formula	symmetry	case	method	remark	result	measured
Tl3SeO4F	I4/mcm	+1.2% uniaxial strain along [001]	HSE06@PBE	-	calculated band gap 4.03 eV	-
InB<sub>3</sub>N<sub>3</sub>P	Amm2	-	GFN1-xTB (tight binding)	-	calculated band gap 0.00 eV	-
AgAuS	C2/c	-	optB88-vdW	-	mean electron effective mass 0.12 electron masses	-
Mn<sub>2</sub>Co<sub>3</sub>GaS<sub>8</sub>	R-3m	-	r2SCAN	not the ground state	bulk modulus 100 GPa	-
Co<sub>7</sub>Ir	P-6m2	-	r2SCAN	-	volume 11.2 Å³ per atom	-
Sb<sub>2</sub>STe<sub>2</sub>	P2/m	+2% uniaxial strain along [010]	r2SCAN+D3(BJ)	doubtful: the gap is so narrow that the bands may be crossed or inverted	calculated band gap 0.11 eV	-
NbCu<sub>3</sub>	Fm-3m	-	vdW-DF2	-	density of states within about 0.2 eV of the Fermi level 0.351 states/eV per atom; mean Fermi velocity 4.136 10⁵ m/s	-
CaAu<sub>2</sub>GeS<sub>2</sub>Se<sub>2</sub>	C2	-	r2SCAN+D3(BJ)	-	mean electron effective mass 0.31 electron masses	-
Sr<sub>4</sub>P<sub>2</sub>ClI	R-3m	-	r2SCAN	-	hole mass (harmonic mean over directions) 0.851 m_e	-
Pb3SiO5	I4/mcm	-	PBEsol	-	mean electron effective mass 0.58 electron masses	-
GeSSe	P63mc	-	rev-vdW-DF2	-	formation energy -0.21 eV per atom	-
NpNi<sub>2</sub>	Fd-3m	-	PBEsol	-	formation energy -0.05 eV per atom	-
Ag4Mg5Tl	P4/mmm	-	SCAN+rVV10	-	volume 18.4 Å³ per atom	-
WCuAl	Imma	-	PBEsol	-	volume 13.2 Å³ per atom	-
orthorhombic CsPbBr<sub>3</sub>	-	-	SCAN	-	volume 37.7 Å³ per atom	volume 39.83 Å³/atom (diffraction)
Mo<sub>5</sub>CoPd<sub>3</sub>Pt	Pmm2	-	r2SCAN	-	net magnetic moment 0.15 μB per atom	-